Calculated properties

EDIP (force field) predicts that 3C-carborundum (space group #216) has an atomic volume of 10.4 Å³/atom. In experiments on SiC (F-43m), the volume is 10.35 Å³/atom (diffraction).

mBEEF gives NaLiPbGeS4 (space group #82) an atomic volume of 22.3 Å³/atom.

PBEsol gives K2In2PbSn (space group #99) an atomic volume of 33.4 Å³/atom.

r²SCAN predicts that Mo2TaVC4 (space group #166) has an atomic volume of 10.2 Å³/atom.